Task: estimate the PBE result for Hf4CdAlC2 in P-6m2.
Answer: volume 17.3 Å³ per atom

Q: What does rev-vdW-DF2 give for MoWSSe3 in P3m1 (-3% axial strain in the [0001] direction)?
A: The volume is 19.3 Å³ per atom.

Q: What does r2SCAN give for In5Ga3P3Sb5 in Pm (+2.4% biaxial strain in the (100) plane)?
A: The volume is 29.9 Å³ per atom.

Q: What does PBEsol give for ordered Mg0.5Zn0.5Se in Cm?
A: The volume is 24.2 Å³ per atom.

Task: estimate the PBE+D3(BJ) result for BiSbTe2 in P3m1.
Answer: volume 32.9 Å³ per atom

Task: estimate the LDA result for ordered AlP0.5As0.5 in R3m (+1% axial strain in the [0001] direction).
Answer: volume 21.4 Å³ per atom

Q: What does rSCAN give for Ba2Si in Fm-3m (ε_biax = +0.75% in the (001) plane)?
A: The volume is 43.7 Å³ per atom.

Q: What does rev-vdW-DF2 give for CoPt2NiSi2 in R3m?
A: The volume is 13.9 Å³ per atom.

Q: What does GFN1-xTB (tight binding) give for 1T-TiSe2 (at 4.5 GPa) (remark: doubtful: it relaxed to a cell whose proportions differ from the given one's by over 8%)?
A: The volume is 18.1 Å³ per atom.
Measurements on TiSe2 (P-3m1) at ambient pressure find a volume of 21.80 Å³/atom (diffraction).

Q: What does CHGNet 0.3.0 (machine-learned potential) give for RuWO5 in Amm2 (ε_biax = +1.5% in the (010) plane)?
A: The volume is 13.7 Å³ per atom.

Q: What does PET-MAD-S 1.6 (machine-learned potential) give for WTa3N2 in Imm2?
A: The volume is 12.9 Å³ per atom.

Q: What does MACE-MPA-0 (machine-learned potential) give for ordered Ga0.75Al0.25N in Pm?
A: The volume is 11.4 Å³ per atom.

Task: estimate the PBEsol result for RuPdSi2 in P21.
Answer: volume 13.1 Å³ per atom

Task: estimate the optB86b-vdW result for MgSO in R3m (ε_biax = +1.6% in the (0001) plane).
Answer: volume 14.9 Å³ per atom

Q: What does PBEsol give for Ga2AlP3 in P3m1 (+2% uniaxial strain along [0001])?
A: The volume is 20.5 Å³ per atom.

Q: What does MACE-MPA-0+D3(BJ) (machine-learned potential) give for YScO3 in R32?
A: The volume is 13.2 Å³ per atom.

Task: estimate the r2SCAN+D3(BJ) result for In2CS in P3m1.
Answer: volume 20.7 Å³ per atom

Q: What does Stillinger-Weber (force field) give for Zn4S3Se in Pm?
A: The volume is 20.7 Å³ per atom.

Q: What does r2SCAN+D3(BJ) give for rock-salt NaBr in Fm-3m?
A: The volume is 25.6 Å³ per atom.
As measured, it has a volume of 26.65 Å³/atom (305 K, diffraction).

Task: estimate the MACE-MPA-0 (machine-learned potential) result for NaBiSe2 in R-3m.
Answer: volume 27.7 Å³ per atom

Task: estimate the PET-OMat-S (machine-learned potential) result for ordered InAs0.75Sb0.25 in Amm2.
Answer: volume 31.4 Å³ per atom

Q: What does SCAN give for Hf3Si2 in P4/mbm?
A: The volume is 17.6 Å³ per atom.

Task: estimate the LDA result for Au in Im-3m.
Answer: volume 16.7 Å³ per atom
Experiment gives Au (Fm-3m) a volume of 16.96 Å³/atom (diffraction).

Task: estimate the r2SCAN+rVV10 result for CeRuPO in P4/nmm.
Answer: volume 15.9 Å³ per atom

Task: estimate the GFN1-xTB (tight binding) result for GaIn6P7 in R3m (ε_biax = -1.6% in the (0001) plane).
Answer: volume 25.4 Å³ per atom

Task: estimate the rev-vdW-DF2 result for Ga5BAs6 in P3m1.
Answer: volume 21.8 Å³ per atom

Q: What does PBE+U give for LiYCrO4 in P21/c?
A: The volume is 13.0 Å³ per atom.

Q: What does PBEsol give for Co2Ni3Si10 in R-3m (ε_biax = -0.8% in the (0001) plane)?
A: The volume is 12.6 Å³ per atom.

Task: estimate the PBE result for VAl5 in R-3c.
Answer: volume 15.3 Å³ per atom

Task: estimate the LDA result for ScAlO3 in R3c.
Answer: volume 9.5 Å³ per atom
As measured, ScAlO3 (Pnma) has a volume of 9.30 Å³/atom (293 K, diffraction).

Task: estimate the SevenNet-l3i5 (machine-learned potential) result for Li2GeO3 in Cmc21.
Answer: volume 11.1 Å³ per atom
When it is measured, the volume is 10.66 Å³/atom (diffraction).

Q: What does RPBE+D4+SOC give for ZnO in F-43m?
A: The volume is 12.0 Å³ per atom.
As measured, ZnO (P63mc) has a volume of 11.90 Å³/atom (298 K, diffraction).